Experiment gives BaMg4Ge3 (P4/mmm) a = 4.633 Å.
Task: estimate the r²SCAN result for tetragonal BaMg4Ge3 (space group P4/mmm, tetragonal).
Answer: lattice parameter along the a axis 4.632 Å and c lattice constant 8.734 Å

Q: What does GGA-PBEsol give for a (001) film of PbF3 (~9 Å thick, outermost F replaced by Cl)?
A: The mean nearest-neighbor separation is 2.172 Å, the vertical height h between the lowest and highest atoms is 9.417 Å and the substituent–host nearest-neighbor distance in the film is 2.401 Å.

Task: estimate the GGA-PBEsol result for the (110) surface of tetragonal AgCu4Zn5 (space group P4/mmm, tetragonal) (8.1 Å thin film) (remark: doubtful).
Answer: DOS within ~0.2 eV of EF 0.267 states/eV per atom

Q: What does PET-OMat-S (machine-learned potential) give for tetragonal SrRuIrGa2 (space group I-4m2, tetragonal)?
A: The Voigt–Reuss–Hill shear modulus is 24.32 GPa, the polycrystalline Young's modulus (Hill) is 65.14 GPa, the elastic stiffness constant C11 is 103.7 GPa, the elastic stiffness constant C12 is 29.85 GPa, the elastic stiffness constant C13 is 60.57 GPa and the elastic stiffness constant C33 is 111.7 GPa.

Task: estimate the HISS+SOC result for monoclinic Ni2CuTe6 (space group C2/m, monoclinic).
Answer: DOS within ~0.4 eV of EF 0.429 states/eV per atom

Q: What does optPBE-vdW give for Mo substituting for Mn in L12 MnNi3 (space group Pm-3m) (1 in 8) (remark: doubtful: it includes the strain energy of another functional's geometry)?
A: The substitutional energy is 0.03 eV.

Task: estimate the GGA-PBEsol result for a neutral Cu interstitial in KBaVF6 (space group P3m1) (27-atom cell).
Answer: cell spin magnetic moment 7 μ_B and maximum site-projected spin moment 1.888 μ_B

Task: estimate the LDA result for the (11-20) surface of trigonal Al4PAsSb2 (space group P3m1, trigonal) (4.1 Å thin film).
Answer: valence band maximum below the vacuum level 5.67 eV

Task: estimate the MACE-MPA-0 (machine-learned potential) result for Sb on the Sn site in rhombohedral PbSnO3 (space group R-3, rhombohedral) (site fraction 1/8).
Answer: substitutional energy 0.16 eV

Task: estimate the r²SCAN result for a neutral Sc vacancy (20-fold site) in Sc3Fe7Ga2 (space group C2/m) (36-atom cell, from the pure elements).
Answer: defect formation energy 3.65 eV

Task: estimate the rev-vdW-DF2 result for a sheet of monoclinic ScSb3Se4Te2 (space group Cm, monoclinic) (2L) (remark: doubtful).
Answer: valence band maximum below the vacuum level 5.85 eV

Task: estimate the r2SCAN+rVV10 result for Ca3InN3 (space group Cmcm) (remark: doubtful: it includes the strain energy of another functional's geometry).
Answer: E_f -0.80 eV/atom